First-principles data

Calculations on Cu$_2$Ru$_4$Ta$_3$Ti$_3$ in P$\bar{3}$m1 with PBE yield a formation energy of -0.36 eV/atom.
Calculations on a neutral interstitial lithium atom in AlB$_7$N$_8$ in Cm (48-atom cell) with PBE yield a largest shift of a host atom of 0.173 Å.
With r2SCAN+D4, we obtain for Hg$_2$MgS$_2$Se(11$\bar{2}$0) surface in P3m1 (8.4 Å film) an ionization potential of 5.97 eV.
With r²SCAN, we obtain for nitrogen on the carbon site in anti-CdI2-type tantalum hemicarbide (1 in 9) a lattice constant a of 3.111 Å, a lattice constant c of 4.936 Å, a mean distance from the doped site to its 6 nearest neighbours of 2.194 Å and a change in volume per atom of -0.359 %.
Calculations on a neutral Li interstitial in Mg2Zn5O7 in R3m (42-atom cell) with r²SCAN yield a largest shift of a host atom of 0.178 Å.
With MACE-MPA-0+D3(BJ) (machine-learned potential), we obtain for Ge$_2$HfN$_4$O$_2$Si in P1 a bulk modulus of 65 GPa.
Calculations on a neutral Si vacancy (next to 2 Ge, 3 Si and 5 W) in W2GeSi3 in Cmmm (24-atom cell, from the pure elements) with PBE (remark: doubtful: it includes the strain energy of another functional's geometry) yield a formation energy of 2.04 eV.
Calculations on H$_4$K$_2$Pt(100) surface in I4/mmm (11.4 Å film) with PBE0@PBE yield a calculated smallest direct gap of 4.626 eV.
Calculations on NaLaHfZrO6 in I-4 with mBJ yield a hole mass (harmonic mean over directions) of 1.572 m_e.
Calculations on In substituting for Nb in TaNbSe2Te2 in P-6m2 (25% In) with PBE+D3(BJ) yield a lattice constant a of 3.570 Å, a lattice constant c of 13.00 Å, a mean distance from the doped site to its 6 nearest neighbours of 2.766 Å and a change in volume per atom of 2.678 %.
Calculations on NbS$_2$Sn in P6$_3$/mmc with PBEsol (remark: doubtful) yield a density of states within about 0.4 eV of the Fermi level of 0.321 states/eV per atom.
Calculations on the neutral nitrogen vacancy (site 5 of 6) in AlGa$_2$N$_3$ in P3m1 (36-atom cell) with PBE yield a calculated widest gap near the Fermi level of 2.295 eV and a calculated gap between filled and empty levels of 0.000 eV. In the lab, AlGa2N3 (alloy, P63mc) shows a band gap of 4.09 eV (film, photoluminescence peak).